DFT results

Compound  Symmetry  System  Theory  Remark  Result  observed
ScGaWO6  P-31c  -  vdW-DF-cx  doubtful  directionally averaged hole effective mass (harmonic mean) 2.717 mₑ  -
tetragonal Ir12Co2Ru  I4/m  -  DFT-LDA  -  magnetic moment per atom 0.16 μB/atom  -
C13H11Br2N2Sb  Cm  +2% biaxial strain in the (001) plane, other dimensions held  DFT-LDA  doubtful  directionally averaged hole effective mass (harmonic mean) 6.869 mₑ  -
monoclinic Ti2HgBr4  C2/m  -  PBEsol+DMFT  -  largest long-lived d-shell local moment in the paramagnetic state 0.267 μ_B; instantaneous d-shell moment (maximum over sites) 1.611 μ_B  -
Co5Pd3  R3m  no spin  r2SCAN meta-GGA  -  a-axis length 2.581 Å; lattice constant c 49.88 Å; crystal density 10.63 g/cc; mean distance to the closest neighbouring atom 2.481 Å  -
SnPt3Te8  P2/m  -  MACE-MPA-0 (machine-learned potential)  -  atomic volume 27.3 Å³ per atom  -
monoclinic ordered GaTe0.25Se0.75  Cm  -  TASK  -  directionally averaged hole effective mass (harmonic mean) 0.393 mₑ  -
triclinic C9H4Cl3IO  P-1  -  MN15  -  calculated E_g^dir 6.208 eV  -
orthorhombic La2Cu2O5  Pbam  +1.2% (001) biaxial strain  GGA-PBEsol  -  mean density of states in a window of roughly ±0.4 eV centred on E_F 0.250 states/eV per atom; E_strained − E_unstrained 2.659 meV/atom; mean in-plane stress (negative in compression) 2.756 GPa  -
rhombohedral In2PbFeCl6  R-3  uniaxial [11-20] strain of -2.4%  GGA-PBEsol  -  atomic volume 26.9 Å³ per atom  -
tetragonal SZO  -  at 6 GPa  PET-MAD-S 1.6 (machine-learned potential)  -  atomic volume 13.4 Å³ per atom  SrZrO3 (Pnma) at ambient pressure: volume 13.79 Å³/atom (diffraction)
orthorhombic C2Cl4N3As  Cmcm  at the lattice parameters of C2Cl4N3P  rVV10  -  average electron effective mass 1.26 mₑ  -
tetragonal ZrIn3  I4/mmm  -  GGA-PBEsol  -  Debye temperature from elastic constants 304.7 K  -
Au3In  Pmmn  -  BEEF-vdW  -  formation enthalpy -0.10 eV atom⁻¹  -
Sr2ZrSnO6  Pmm2  -  HSE06 hybrid DFT  doubtful  directionally averaged hole effective mass (harmonic mean) 1.143 mₑ  -
monoclinic In2HfBr2I4  C2/m  +3% (100) biaxial strain  r2SCAN meta-GGA  -  atomic volume 39.7 Å³ per atom  -
PtZn  Pmmn  -  GGA-PBEsol  -  mean density of states in a window of roughly ±0.2 eV centred on E_F 0.323 states/eV per atom; mean magnitude of the group velocity on the Fermi surface 7.976 10⁵ m/s; modulus of rigidity (Hill average) 50.63 GPa; Young's modulus E in the Hill approximation 139.2 GPa; Poisson's ratio from the Hill-averaged bulk and shear moduli 0.375; v_L (polycrystal) 4.090 km s⁻¹  -
ZnGaAlSe3Te  P1  -  r2SCAN meta-GGA  -  directionally averaged hole effective mass (harmonic mean) 0.367 mₑ  -
CrVO4-type PVO4  Cmcm  spins up-down-up-down  GGA-PBEsol  -  highest spin moment of any atom 1.793 μ_B; total energy difference ΔE relative to the FM-initialised state -17.16 meV per V atom  PVO4 (Cmcm): ordered moment 0.8 μB (for V, at 2 K, by neutron diffraction, on a powder)
L12 TiPd3  -  +1.2% (111) biaxial strain  r2SCAN meta-GGA  without LO-TO splitting  highest optical phonon frequency at Γ 212 cm⁻¹  -
triclinic Rb2GeBr3Cl2I  P1  -  PBE0  -  calculated band gap 1.71 eV  -
triclinic C10H10CuN2S8  P-1  -  rVV10  -  atomic volume 12.9 Å³ per atom  -
triclinic C16H22O8  P-1  at 1 GPa  rVV10  doubtful: the cell isn't fully relaxed  directionally averaged hole effective mass (harmonic mean) 2.347 mₑ  -
rhombohedral VWO2  R-3m  -  GGA-PBEsol  -  crystal density 10.57 g/cc; mean distance to the closest neighbouring atom 2.011 Å; a-axis length 2.711 Å; lattice constant c 19.75 Å; mean W-site bond distance (CN = 2) 2.049 Å  -